Crystal	Space group	Case	Functional	Remark	Result	lab value
ordered W$_{0.5}$Mo$_{0.5}$Se$_{1.5}$Te$_{0.5}$	Pmm2, no. 25	-	GW (G₀W₀@PBEsol)	-	computed largest spacing between adjacent energy levels near the Fermi level 1.087 eV; computed HOMO-LUMO energy gap ΔE$_{HL}$ 1.087 eV	-
delafossite LaCuO$_{2}$	R$\bar{3}$m, no. 166	Cr$_{\mathrm{Cu}}$, sublattice concentration 1/8	PBEsol0	-	computed largest spacing between adjacent energy levels near the Fermi level 2.793 eV; computed HOMO-LUMO energy gap ΔE$_{HL}$ 2.793 eV; net magnetic moment of the simulation cell (spin only) 5 Bohr magnetons	-
Na$_{2}$HgSe$_{2}$	I4/mmm, no. 139	-	evGW0@r²SCAN	-	computed largest spacing between adjacent energy levels near the Fermi level 2.786 eV; computed HOMO-LUMO energy gap ΔE$_{HL}$ 2.786 eV	-
Sr$_{2}$CuP$_{2}$O$_{8}$	C2/m, no. 12	As$_{\mathrm{P}}$, sublattice concentration 1/4	HSE	not the ground state; doubtful	computed largest spacing between adjacent energy levels near the Fermi level 3.677 eV	-
GaGeSe	R$\bar{3}$m, no. 166	neutral Ge$_{\mathrm{i}}$, simulation box of 24 atoms	HSE06+D3(BJ)	-	computed largest spacing between adjacent energy levels near the Fermi level 0.414 eV; computed HOMO-LUMO energy gap ΔE$_{HL}$ 0.000 eV	-
ordered Mg$_{0.5}$Hg$_{0.5}$Se	P2$_{1}$/m, no. 11	-	HSE	-	computed largest spacing between adjacent energy levels near the Fermi level 1.261 eV; computed HOMO-LUMO energy gap ΔE$_{HL}$ 1.261 eV	-
BaVAsO$_{6}$	P312, no. 149	-	r²SCAN	-	computed largest spacing between adjacent energy levels near the Fermi level 1.772 eV; computed HOMO-LUMO energy gap ΔE$_{HL}$ 1.772 eV	-
Rb$_{5}$RaK$_{4}$Cu$_{2}$Sb$_{4}$	Cm, no. 8	far configuration	GGA-PBEsol	-	computed largest spacing between adjacent energy levels near the Fermi level 0.722 eV; computed HOMO-LUMO energy gap ΔE$_{HL}$ 0.000 eV	-
wolframite-type NiMoO$_{4}$	-	Li$_{\mathrm{Ni}}$, sublattice concentration 1/4	HISS	not the ground state	computed largest spacing between adjacent energy levels near the Fermi level 3.118 eV; computed HOMO-LUMO energy gap ΔE$_{HL}$ 0.000 eV; net magnetic moment of the simulation cell (spin only) 5 Bohr magnetons; maximum site-projected spin moment 1.624 Bohr magnetons	undoped NiMoO4 (P2/c): band gap = 1.7 eV (polycrystal, 295 K, optical reflectance edge)
GeAs$_{2}$Te$_{4}$	R$\bar{3}$m, no. 166	-	optB88-vdW	-	computed largest spacing between adjacent energy levels near the Fermi level 0.246 eV; computed HOMO-LUMO energy gap ΔE$_{HL}$ 0.246 eV	-
GaAl$_{2}$As$_{3}$	Pm, no. 6	-	LAK	-	computed largest spacing between adjacent energy levels near the Fermi level 2.100 eV; computed HOMO-LUMO energy gap ΔE$_{HL}$ 2.100 eV	-
GaBiTe$_{2}$	R$\bar{3}$m, no. 166	S$_{\mathrm{Te}}$, sublattice concentration 1/14	HSE	-	computed largest spacing between adjacent energy levels near the Fermi level 0.549 eV; computed HOMO-LUMO energy gap ΔE$_{HL}$ 0.549 eV	-